DFT results

| compound | symmetry | system | theory | remark | result | lab value |
|---|---|---|---|---|---|---|
| triclinic O7PVZr | P-1 | - | r²SCAN | without LO-TO splitting | highest zone-center phonon frequency 1185 cm-1 | - |
| tetragonal Li2S4SnSr | I-42m | - | r2SCAN, of the electrons alone, at long wavelengths | - | refractive index 2.158; birefringence 0.026 | - |
| tetragonal ClHSr | P4/nmm | - | r²SCAN | - | density 3.51 g/cm³; energy above competing phases -49 meV/atom; cohesive energy 3.63 eV/atom | density = 3.48 g/cm³ (PbClF type, 298 K) |
| orthorhombic Li3O4Os | Cmmm | - | r²SCAN | - | largest atomic moment 0.77 μB; magnetisation 0.00 T; size of the spin polarisation at Fermi level 0.0 %; lead of parallel spins over the best other order -13 meV per magnetic atom | - |
| titanite-type AlCaO5Ta | - | - | at 0 K, the Pockels tensor | - | largest clamped Pockels coefficient r 0.00 pm/V; largest clamped n³r over the permittivity along the field 0.00 pm/V; clamped n³r in the best direction 0.0 pm/V | - |
| tetragonal Hf2Pd | I4/mmm | - | r²SCAN | - | volume 19.3 Å³/atom | volume = 19.48 Å³/atom (diffraction) |
| orthorhombic Be2Ir3Ni | Cmcm | - | r²SCAN | - | largest atomic moment 0.70 μB; magnetisation 0.00 T; size of the spin polarisation at Fermi level 0.0 %; lead of parallel spins over the best other order -11 meV per magnetic atom | - |
| tetragonal As4BaGa4O13 | I-4 | - | r²SCAN | - | volume 20.0 Å³/atom | - |
| monoclinic Na2S4Sr2Te | C2/m | - | r²SCAN | - | static dielectric constant 21.0 | - |
| monoclinic Co3MnSnV | C2/m | - | r²SCAN | - | volume 12.9 Å³/atom | - |
| triclinic F24In11Ta4 | P-1 | - | r2SCAN+rVV10 | - | formation energy -2.55 eV/atom | - |
| WTeO6 | P21/c | - | HSE06 | - | volume 12.5 Å³/atom | - |
| defect chalcopyrite HgIn2Se4 | - | - | HSE06+D3 | - | volume 27.5 Å³/atom | volume = 28.00 Å³/atom (diffraction) |
| tetragonal Au2GaInMg2 | P-4m2 | - | r²SCAN | - | formation energy -0.44 eV/atom | - |
| tetragonal Bi2ILaO4 | P4/mmm | - | r2SCAN+rVV10 | - | formation energy -2.11 eV/atom | - |
| tetragonal Nd2SbTe3 | P-4m2 | - | r2SCAN+rVV10, from the Fermi surface | - | mean plasma frequency 4.80 eV | - |
| monoclinic Al2Ge4Sr3 | C2/m | - | r²SCAN | - | formation energy -0.59 eV/atom | - |
| hexagonal Ba5Ga3PbZn2 | P-6m2 | - | r²SCAN | - | net magnetic moment 0.00 μB/atom | - |
| chalcopyrite ZnSnAs2 | I-42d | - | r2SCAN+rVV10 | - | hole mass in the heaviest direction 0.37 mₑ; holes' distance to the next band at their edge 0.00 eV; electrons' least distance to the next band, among the states near their edge 0.95 eV; holes' least distance to the next band, among the states near their edge 0.00 eV; mean mass of the heavier carrier 0.36 mₑ | hole mass = 0.35 m_e |
| cubic SiZr | Fm-3m | - | PBEsol, at 300 K with vibrations | - | volume at 300 K with vibrations by PBEsol 19.20 Å³ per atom | SiZr (Cmcm): volume = 17.49 Å³/atom (diffraction) |
| cubic Ni2P | Fm-3m | - | r2SCAN, from the optical spectrum | - | plasma energy of the free electrons 6.79 eV | - |
| cubic HoPd2Tl | Fm-3m | - | r²SCAN | - | formation energy -0.71 eV/atom | - |
| rhombohedral GeSe | - | - | r2SCAN+rVV10 | - | density-of-states mass of the electrons 0.74 mₑ; electron mass in the lightest direction 0.16 mₑ; electron mass in the heaviest direction 0.34 mₑ; electrons' distance to the next band at their edge 0.75 eV; density-of-states mass of the holes 1.47 mₑ; hole mass in the lightest direction 0.20 mₑ | - |
| tetragonal FNa5O16Si4Y4 | I-4 | window: 700 1400 | r²SCAN | - | strongest Raman line between 700 and 1400 cm⁻¹ 856 cm⁻¹; scattering efficiency of the strongest Raman line between 700 and 1400 cm⁻¹ 27.6 10⁻⁹ per cm and steradian; scattering efficiency of all the Raman lines between 700 and 1400 cm⁻¹, longitudinal ones aside 44.5 10⁻⁹ per cm and steradian; share of the strongest Raman line between 700 and 1400 cm⁻¹ in the spectrum's area 25 %; highest vibration at Γ, without the longitudinal shift 978 cm⁻¹ | - |